Simulation summary

HgAu2GeS2Se2 (C2, No. 5) / r2SCAN / theoretical density: 6.955 g/cm³ / average nearest-neighbor distance: 2.338 angstrom / cell length a: 12.33 angstrom / cell parameter along the b axis: 6.004 angstrom / lattice constant c: 6.526 angstrom / angle β between the conventional lattice vectors a and c: 118.5 degrees
ε-InSe / HSE06+D3(BJ) / computed VBM–CBM gap: 1.17 eV [experiment: band gap = 1.31 eV (4 K, near-band-edge photoluminescence peak)]